Calculated properties

BaLi4GeSi2 in P4/mmm by SevenNet-0 (machine-learned potential) (remark: doubtful: it relaxed to a cell whose proportions differ from the given one's by over 8%) => cell volume per atom 22 Å³/atom
IrSe₂ in P4₂/mnm by MACE-MPA-0 (machine-learned potential) => cell volume per atom 21 Å³/atom; vs experimental value: IrSe2 (Pnma): volume = 19.35 Å³/atom (diffraction)
MgMnIn₄Se₈ in R3m by r2SCAN meta-GGA (remark: not the ground state) => cell volume per atom 26 Å³/atom
ordered Mg₀.₅Zn₀.₅Se in R3m, +0.8% biaxial strain parallel to (101̄0) by PET-MAD-S 1.6+D3(BJ) (machine-learned potential) => cell volume per atom 24 Å³/atom
C₁₄H₄S₁₂ in P1̄ by CHGNet 0.3.0+D3(BJ) (machine-learned potential) (remark: doubtful: it relaxed to a cell whose proportions differ from the given one's by over 8%) => cell volume per atom 16 Å³/atom; vs experimental value: volume = 15.67 Å³/atom (292 K, diffraction)
YRu₂Cd₃ in P6/mmm, under 20 GPa pressure by r2SCAN+D3(BJ) => cell volume per atom 17 Å³/atom
SiCl₄ in C2/c by HSE06+D3 (remark: doubtful: two programs disagree under rev-vdW-DF2) => cell volume per atom 31 Å³/atom
La₂Ag₃Ni in Pmm2 by r2SCAN meta-GGA => cell volume per atom 24 Å³/atom